DFT results

## molybdenum triselenide (MoSe3) (P6322, hexagonal)
HSE06 results
volume: 23 Å³ per atom

## Ga1 In2 Se2 Te1 (P3m1, trigonal), under uniaxial strain of +0.8% in the [11-20] direction
r2SCAN+D3(BJ) results
mean transverse strain: -0.216 %

## Co2 Ir2 Ni1 (Cm, monoclinic)
PET-OMat-S (machine-learned potential) results
volume: 12 Å³ per atom

## Cs1 Hg1 Li1 S2 (I-4m2, tetragonal)
RPA@r2SCAN results
energy of formation: -1.1 eV per atom

## InGa3O6 (R-3)
r²SCAN results
lowest optical phonon at the zone centre (negative if imaginary): 110.8 cm⁻¹
mean lattice thermal conductivity at 300 K: 5.698 W/(m K)
lattice thermal conductivity across the c axis at 300 K: 6.154 W/(m K)
mean lattice thermal conductivity at 300 K with a single isotope of each element: 5.708 W/(m K)

## Al3 Cu1 Ni2 (Cmmm, orthorhombic), 20 GPa
MS1 results
density of states within about 0.2 eV of the Fermi level: 0.235 states/eV per atom

## Ge3 Si1 Ti1 V1 (C2, monoclinic)
r²SCAN results
volume: 15 Å³ per atom

## Cu2 Ge1 O6 Sn1 (Pmm2, orthorhombic)
rVV10 results
remark: not the ground state
energy of formation: -1.2 eV per atom

## indium fluoride (InF3) (R-3c, rhombohedral)
LDA results
remark: doubtful: it relaxed to a cell whose proportions differ from the given one's by over 8%
computed band gap: 4.3 eV
lab value: band gap 8.2 eV

## Ag1 Ba1 Bi1 Sr1 (F-43m, cubic)
PBEsol results
shear modulus (Hill average): 19.35 GPa
Young's modulus (Hill average): 48.64 GPa
elastic constant C11: 62.16 GPa
elastic constant C12: 18.94 GPa
elastic constant C44: 17.97 GPa
Poisson's ratio (Hill average): 0.257

## Ca4 Cl1 I1 N2 (P-6m2, hexagonal), 4 GPa
MACE-MPA-0+D3(BJ) (machine-learned potential) results
volume: 19 Å³ per atom

## zinc sulfide (ZnS) (P63mc, hexagonal), 10 GPa
PBEsol results
remark: without LO-TO splitting
top optical phonon: 387 cm⁻¹
lab value: ZnS (F-43m) at ambient pressure: highest zone-centre phonon 277 cm⁻¹ (Raman scattering at room temperature)